Compound, Symmetry, Case, Theory, Remark, Result, measured
hexagonal AgCu2Sn2, "P-6m2, no. 187", -, DFT (PBEsol), without LO-TO splitting, maximum zone-center phonon frequency (no LO-TO splitting) 208 cm^-1, -
trigonal La3Te2S, "P-3m1, no. 164", at a pressure of 2 GPa, HSE06 hybrid DFT, -, mean atomic volume 29.8 A^3/atom, -
orthorhombic ordered Hg0.75Zn0.25S0.5Se0.5, "Cmm2, no. 35", -, DFT (PBEsol), -, lowest zone-center optical phonon frequency (negative if imaginary) 19.51 cm^-1, -
monoclinic Rb2CaThTe4, "P2/m, no. 10", -, MACE-MPA-0 (machine-learned potential), -, K0 24 GPa, -
Pb4Sn2SeSTe4, Cm, -, vdW-DF-cx, doubtful: the gap is so narrow that the bands may be inverted, me* 0.11 m_0, -
GeS2, P21/c, on the lattice of SiS2, PET-OMAD-S+D3(BJ) (machine-learned potential), without LO-TO splitting, maximum zone-center phonon frequency (no LO-TO splitting) 429 cm^-1, -
cubic VCo3, "Pm-3m, no. 221", -, r2SCAN meta-GGA, -, cell length a 3.476 Å; calculated density 9.005 g/cm3; average nearest-neighbor distance 2.458 Å; average distance from V to its 12 nearest neighbors 2.458 Å, "a = 3.562 Å (polycrystal, X-ray diffraction)"
trigonal Al2MoVN4, "P3m1, no. 156", -, MACE-MPA-0 (machine-learned potential), -, ΔEf -0.79 eV per atom, -
rhombohedral ordered Cd0.75Zn0.25S0.25Te0.75, "R3m, no. 160", -, DFT (PBEsol), -, K0 47 GPa, -
rhombohedral ordered Hg0.4Cd0.6S0.8Se0.2, "R3m, no. 160", +3% (0001) biaxial strain, PET-OMat-S (machine-learned potential), -, total energy per atom referenced to zero strain 12.98 meV per atom; mean biaxial stress (tension positive) 2.464 GPa, -
orthorhombic copper dialuminide, "Immm, no. 71", -, DFT (PBEsol), -, density of states within about 0.2 eV of the Fermi energy 0.339 states/eV per atom; avg. Fermi velocity vF 10.81 10⁵ m/s; isotropic shear modulus μ (Hill approximation) 34.32 GPa; Young's modulus (Voigt–Reuss–Hill average) 92.89 GPa; Poisson's ratio from the Hill-averaged bulk and shear moduli 0.353; aggregate compressional wave velocity VP 5.767 km/s, "CuAl2 (I4/mcm): shear modulus 41.4 GPa (4.2 K, ultrasonic pulse-echo), Young's modulus 110 GPa, Poisson's ratio 0.34"
rhombohedral Sc6InYN8, "R3m, no. 160", -, r2SCAN meta-GGA, -, me* 0.35 m_0, -
trigonal HfPtS4, "P-3m1, no. 164", -2% (0001) biaxial strain, HSE06+D3, -, mean atomic volume 20.2 A^3/atom, -
tetragonal hafnium(IV) silicate, "I41/amd, no. 141", -3% (001) biaxial strain, OFR2, -, total energy per atom referenced to zero strain 27.91 meV per atom; mean biaxial stress (tension positive) -14.55 GPa, -
TaV2Mo5, I4/mmm, on the lattice of TaNb2Mo5, DFT (PBEsol), without LO-TO splitting, maximum zone-center phonon frequency (no LO-TO splitting) 282 cm^-1, -
Nb3Ta2Mo4, P-3m1, -, DFT (PBEsol), -, mean atomic volume 16.4 A^3/atom, -
orthorhombic Cd3Hg3Se2Te4, "C222, no. 21", -, r2SCAN+D3(BJ)-ATM, doubtful: the gap is so narrow that the bands may be inverted, me* 0.02 m_0, -
trigonal Ce2N2Se, "P-3m1, no. 164", -2% (0001) biaxial strain, DFT (PBEsol), -, theoretical band-gap energy 0.77 eV, -
monoclinic Rb4RhO4, "C2/m, no. 12", -, PBEsol+SOC, -, maximum spin magnetic moment on a single atom 1.525 Bohr magnetons; magnitude of the largest atomic orbital magnetic moment 0.086 Bohr magnetons, -
tetragonal AlB4N5, "I-4, no. 82", +3% (001) biaxial strain, r2SCAN meta-GGA, -, "lowest zone-center optical phonon frequency (negative if imaginary) 452.3 cm^-1; average lattice thermal conductivity at room temperature 112.9 W/(m·K); 300 K lattice thermal conductivity (LTC) transverse to the c axis 110.5 W/(m·K); κL along the c axis at room temperature 117.8 W/(m·K); mean phonon thermal conductivity κph at room temperature, excluding phonon-isotope scattering 121.9 W/(m·K)", -
trigonal Nb5VC6, "P-3m1, no. 164", -, DFT (PBEsol), -, theoretical band-gap energy 0.00 eV, -
SrCa5Ge2O2, I4/mmm, -, MACE-MPA-0 (machine-learned potential), doubtful: the cell and its end members may not have kept one structure, formation energy referenced to the Pm-3m phases of Ca3GeO and Sr3GeO 7.704 meV per atom, -
tetragonal ordered Cd0.2Zn0.8S0.8Se0.2, "I-4m2, no. 119", -, SevenNet-0 (machine-learned potential), -, isotropic shear modulus μ (Hill approximation) 24.89 GPa; Young's modulus (Voigt–Reuss–Hill average) 66.16 GPa; C11 104.2 GPa; C12 34.54 GPa; C13 54.38 GPa; C33 86.79 GPa, -
rhombohedral BaMg2Pt, "R3m, no. 160", -, MS-PBEl, -, density of states within about 0.2 eV of the Fermi energy 0.600 states/eV per atom; avg. Fermi velocity vF 4.747 10⁵ m/s, -
GdLuCo2Si2, Imma, -, LDA+U, -, net spin moment 1.24 μ_B/atom, -
Cu3Au2Sn, C2/m, -, DFT (PBEsol), -, lowest zone-center optical phonon frequency (negative if imaginary) 69.93 cm^-1, -
cubic VRh, "Pm-3m, no. 221", -, DFT-LDA, doubtful: the cell is unstable against strain in DFT, C11 121.2 GPa; C12 311.7 GPa; C44 93.14 GPa, -
monoclinic Mg2AgZn2Hg, "C2/m, no. 12", -, DFT (PBEsol), -, mean atomic volume 17.9 A^3/atom, -
InSbTe3, Cmc21, -, r2SCAN+D3(BJ)-ATM, -, mean atomic volume 32.8 A^3/atom, -
K2UO4, I4/mmm, -, HISS+SOC, -, theoretical smallest direct gap 4.735 eV, -
triclinic ordered SrAl1.5Ga2.5S7, "P1, no. 1", -, SevenNet-l3i5 (machine-learned potential), -, largest normal-mode wavenumber at the simulation cell's Brillouin-zone center 474.5 cm^-1; formation energy referenced to the C2/c phases of SrGa4S7 and SrAl4S7 0.646 meV per atom, -
trigonal TaTi2Si3C6, "P3m1, no. 156", -, PET-MAD-S 1.6 (machine-learned potential), -, C44 79.22 GPa; Poisson's ratio from the Hill-averaged bulk and shear moduli 0.260; aggregate compressional wave velocity VP 8.143 km/s; transverse sound velocity vt of the polycrystalline aggregate 4.639 km/s; Debye temperature from elastic constants 673.3 K, -